Computed values

formula  space group  functional  E_f [eV/atom]  measured
K₂O  P4₂/mnm, #136  SevenNet-l3i5 (machine-learned potential)  -1.02  K2O (Fm-3m): formation enthalpy -363.3 kJ/mol (298 K, Kubaschewski thermochemical tables)